compound & symmetry & system & theory & result & experiment \\
\hline
SnSi$_{3}$ & P3m1 & [11$\bar{2}$0] axis strained uniaxially by +1.6% & LDA & a-axis lattice constant 3.993 Å; lattice parameter c 6.616 Å; mass density 3.649 g/cm^3; average distance from each atom to its closest neighbor 2.406 Å; shortest center-to-vertex distance in the Si coordination polyhedron 2.350 Å; largest Si–ligand distance in the first coordination shell 2.581 Å & - \\
SrCoNO$_{2}$ & P4/mmm & [110] axis strained uniaxially by +2.4% & GGA-PBEsol & a-axis lattice constant 4.031 Å; lattice parameter c 3.425 Å; mass density 5.749 g/cm^3; average distance from each atom to its closest neighbor 2.020 Å; shortest center-to-vertex distance in the Co coordination polyhedron 1.712 Å; largest Co–ligand distance in the first coordination shell 1.712 Å & - \\
MgZn3S4 & P3m1 & - & GGA-PBEsol & a-axis lattice constant 3.833 Å; lattice parameter c 12.60 Å; mass density 3.612 g/cm^3; average distance from each atom to its closest neighbor 2.334 Å; shortest center-to-vertex distance in the Mg coordination polyhedron 2.389 Å; largest Mg–ligand distance in the first coordination shell 2.453 Å & - \\
In$_{3}$AlAs$_{4}$ & Pm & - & r²SCAN & a-axis lattice constant 6.954 Å; b lattice parameter 4.230 Å; lattice parameter c 7.327 Å; mass density 5.171 g/cm^3; average distance from each atom to its closest neighbor 2.549 Å; conventional unit cell angle β 90.04 ° & - \\
Mn3Ir2Al3 & P-6m2 & -2% uniaxial strain along [0001] & GGA-PBE & a-axis lattice constant 4.260 Å; lattice parameter c 7.647 Å; mass density 8.707 g/cm^3; average distance from each atom to its closest neighbor 2.479 Å; shortest center-to-vertex distance in the Al coordination polyhedron 2.460 Å; largest Al–ligand distance in the first coordination shell 2.796 Å & - \\
Na$_{5}$Mn$_{7}$O$_{16}$ & P2/m & - & PBE+U & a-axis lattice constant 6.214 Å; b lattice parameter 5.966 Å; lattice parameter c 8.840 Å; conventional unit cell angle β 92.30 ° & - \\
ScGaAl$_{2}$N$_{4}$ & P$\bar{4}$2m & -1.6% (001) biaxial strain & GGA-PBEsol & a-axis lattice constant 4.439 Å; lattice parameter c 4.650 Å; mass density 4.072 g/cm^3; average distance from each atom to its closest neighbor 1.929 Å; shortest center-to-vertex distance in the N coordination polyhedron 1.903 Å; largest N–ligand distance in the first coordination shell 2.045 Å & - \\
MnSeTe & P2$_{1}$/c & [001] axis strained uniaxially by -1.2% & GGA-PBEsol & a-axis lattice constant 6.122 Å; b lattice parameter 6.169 Å; lattice parameter c 6.161 Å; mass density 7.484 g/cm^3; average distance from each atom to its closest neighbor 2.462 Å; shortest center-to-vertex distance in the Te coordination polyhedron 2.511 Å & - \\
YSc$_{3}$InN$_{5}$ & Cm & +1% (010) biaxial strain & GGA-PBEsol & a-axis lattice constant 10.80 Å; b lattice parameter 3.239 Å; lattice parameter c 8.042 Å; mass density 5.518 g/cm^3; average distance from each atom to its closest neighbor 2.239 Å; shortest center-to-vertex distance in the N coordination polyhedron 2.193 Å & - \\
Ca2TiSiO6 & P4/mmm & -0.75% uniaxial strain along [001] & GGA-PBE & a-axis lattice constant 5.267 Å; lattice parameter c 3.784 Å; mass density 3.988 g/cm^3; average distance from each atom to its closest neighbor 1.982 Å; shortest center-to-vertex distance in the Si coordination polyhedron 1.775 Å; largest Si–ligand distance in the first coordination shell 1.892 Å & - \\
AlGa$_{3}$N$_{4}$ & P3m1 & [11$\bar{2}$0] axis strained uniaxially by -1.5% & GGA-PBEsol & a-axis lattice constant 3.164 Å; lattice parameter c 10.31 Å; mass density 5.483 g/cm^3; average distance from each atom to its closest neighbor 1.919 Å; shortest center-to-vertex distance in the Ga coordination polyhedron 1.930 Å; largest Ga–ligand distance in the first coordination shell 1.958 Å & - \\
Li$_{2}$TaNbO$_{6}$ & C2 & -1% (100) biaxial strain & GGA-PBEsol & a-axis lattice constant 5.057 Å; b lattice parameter 9.499 Å; lattice parameter c 4.994 Å; mass density 5.452 g/cm^3; average distance from each atom to its closest neighbor 1.982 Å; shortest center-to-vertex distance in the Ta coordination polyhedron 1.961 Å & - \\
chalcopyrite CdGeAs2 & I-42d & - & GGA-PBEsol & a-axis lattice constant 5.951 Å; lattice parameter c 11.32 Å; mass density 5.547 g/cm^3; average distance from each atom to its closest neighbor 2.494 Å & a = 5.942 Å (chalcopyrite, X-ray diffraction), density 5.6 g/cm³ (chalcopyrite, 298 K, crystalline) \\
Ga$_{3}$Li & Pm$\bar{3}$m & -1.6% (111) biaxial strain & GGA-PBE & a-axis lattice constant 4.062 Å; mass density 5.357 g/cm^3; average distance from each atom to its closest neighbor 2.840 Å; shortest center-to-vertex distance in the Li coordination polyhedron 2.840 Å; largest Li–ligand distance in the first coordination shell 2.904 Å; out-of-plane strain normal to (111) 1.699 % & - \\
Co$_{4}$InBi & P$\bar{6}$m2 & - & GGA-PBEsol & a-axis lattice constant 4.316 Å; lattice parameter c 5.199 Å; mass density 11.07 g/cm^3; average distance from each atom to its closest neighbor 2.469 Å & - \\
SrCr$_{2}$P$_{2}$ & Cccm & - & GGA-PBE & a-axis lattice constant 10.83 Å; b lattice parameter 10.88 Å; lattice parameter c 6.186 Å & - \\
C11b NbSi$_{2}$ & - & +1% (001) biaxial strain & LDA & a-axis lattice constant 3.276 Å; lattice parameter c 8.124 Å; mass density 5.677 g/cm^3; average distance from each atom to its closest neighbor 2.682 Å; shortest center-to-vertex distance in the Nb coordination polyhedron 2.685 Å; largest Nb–ligand distance in the first coordination shell 2.705 Å & unstrained NbSi2 (hexagonal, P6222): density 5.7 g/cm³ (298 K) \\
Sc3NiSi3 & C2/m & - & GGA-PBE & a-axis lattice constant 9.831 Å; b lattice parameter 3.981 Å; lattice parameter c 12.81 Å; conventional unit cell angle β 110.3 ° & - \\
GeSiO$_{4}$ & C2 & C2 ordering, 75% unlike pairs & GGA-PBE & a-axis lattice constant 5.040 Å; b lattice parameter 8.984 Å; lattice parameter c 8.537 Å; mass density 2.831 g/cm^3; average distance from each atom to its closest neighbor 1.658 Å & - \\
AlWMo & Imm2 & at 16 GPa & GGA-PBE & a-axis lattice constant 2.643 Å; b lattice parameter 4.179 Å; lattice parameter c 7.989 Å; mass density 11.55 g/cm^3; average distance from each atom to its closest neighbor 2.622 Å & - \\
RbLaS2 & R-3m & -1.6% uniaxial deformation along [0001] & GGA-PBEsol & a-axis lattice constant 4.282 Å; lattice parameter c 22.27 Å; mass density 4.063 g/cm^3; average distance from each atom to its closest neighbor 2.994 Å; shortest center-to-vertex distance in the Rb coordination polyhedron 3.329 Å; largest Rb–ligand distance in the first coordination shell 3.329 Å & unstrained RbLaS2 (R-3m): a = 4.292, c = 22.89 Å (Guinier powder diffraction) \\
Pb$_{6}$HgZnSe$_{8}$ & P2/m & - & GGA-PBE & a-axis lattice constant 7.611 Å; b lattice parameter 4.429 Å; lattice parameter c 14.43 Å; mass density 7.534 g/cm^3; average distance from each atom to its closest neighbor 2.772 Å; conventional unit cell angle β 104.0 ° & - \\
YSc$_{4}$In$_{3}$N$_{8}$ & Pm & -1% (001) biaxial strain & GGA-PBEsol & a-axis lattice constant 5.574 Å; b lattice parameter 3.224 Å; lattice parameter c 10.78 Å; mass density 6.301 g/cm^3; average distance from each atom to its closest neighbor 2.249 Å; shortest center-to-vertex distance in the In coordination polyhedron 2.271 Å & - \\
YAlO$_{3}$ & R$\bar{3}$c & [0001] axis strained uniaxially by -2.4% & GGA-PBEsol & a-axis lattice constant 5.280 Å; lattice parameter c 12.29 Å; mass density 5.501 g/cm^3; average distance from each atom to its closest neighbor 1.951 Å; shortest center-to-vertex distance in the Al coordination polyhedron 1.881 Å; largest Al–ligand distance in the first coordination shell 1.881 Å & YAlO3 (orthorhombic, Pnma): density 5.35 g/cm³ (single crystal, undoped) \\